Simulation summary

formula, symmetry, system, expt., theory, theoretical minimum direct energy gap [eV]
SiSn, P63mc, -, -, HSE, 0.689
Al2As5GaIn2, R3m, on the lattice of In2GaAl2P5, -, PBEsol+D3, 0.784
InGaP2, P3m1, +4.5% biaxial strain in the (0001) plane, "unstrained Ga0.5In0.5P (alloy, F-43m): band gap 1.9 eV (298 K, direct, disordered, lattice-matched to GaAs, spectroscopic ellipsometry)", GW (G0W0@PBE), 0.629
brannerite-type O6V2Zn, -, "-2.4% biaxial strain in the (001) plane, other dimensions held", "unstrained O6V2Zn (C2/m): smallest direct gap 2.6 eV (powder, diffuse reflectance)", optB88-vdW, 2.240
cubic O3Sc2, Ia-3, -, band gap 6.3 eV, r²SCAN, 4.386
Al2AsB2N3, Pmm2, at 6 GPa, -, HSE06@PBE, 1.137
Ca2F6Sr, P-3m1, -, -, HSE06@PBE, 9.473
Cu2InAlS4, P-3m1, -, -, GGA-PBEsol, 1.150
Sc6Se2Te7, C2/m, -, -, HSE, 2.058
Ge2SeTe, R3m, -3% biaxial strain in the (0001) plane, -, PBE0, 0.985
YScIn2N4, Cm, -, -, GW (G0W0@PBE), 1.803
SSe3Zn4, Cm, -, -, PBE0@PBE, 3.263
AlGaIn2O6, R3, -, -, HSE06@PBE, 3.841
AlO3Y, Pm-3m, on the lattice of LaAlO3, -, PW91, 3.359
Cd2MgSeTe2, P3m1, +2% biaxial strain in the (0001) plane, -, PBE0@PBE, 1.854
CdSeTeZn, P3m1, -, -, GGA-PBEsol, 0.661
BiCdClO2, Cmcm, -, -, PBE0@PBE, 3.902
Cd4Hg2SSe5, P3m1, +0.5% uniaxial strain along [0001], -, r²SCAN, 0.252
CdS3Se2Zn4, R3m, -, -, LDA, 1.387
Cd6SSe5, Cm, -, -, GGA-PBE, 0.526
GeO8Si3, P3, at 3 GPa, -, HSE06@PBE, 6.928
BiCa4I5, I4/mmm, -, -, HSE06@PBE, 2.554
AlGaIn2S6, P-6m2, -, -, AM05, 0.328
CO4Si, F-43m, -, -, HSE, 7.569
O4SiSn, F-43m, -, -, r²SCAN, 3.748
4H-CSi, P6_3mc, +0.5% uniaxial strain along [0001], "unstrained CSi (3C, F-43m): smallest direct gap 6.0 eV (298 K)", GFN1-xTB (tight binding), 3.105
CuAgAl2Se4, I-4, +1% biaxial strain in the (001) plane, -, r²SCAN, 1.437
S3Sb2, Pnma, +0.75% uniaxial strain along [010], "unstrained S3Sb2 (Pnma): smallest direct gap 1.72 eV (single crystal, optical absorption)", optB86b-vdW, 1.196
AlO4Ta, Pc, -, -, GGA-PBE, 3.287
In2Se4Zn, I-42m, on the lattice of CdIn2Se4, "In2Se4Zn (I-42m): band gap 1.82 eV (film, 293 K, optical absorption)", PBE+D3(BJ), 0.777
GeSi3, Imm2, +1.5% biaxial strain in the (010) plane, -, GFN1-xTB (tight binding), 0.596
SnZnO2, P4mm, at 2 GPa, -, r²SCAN+D3(BJ), 1.831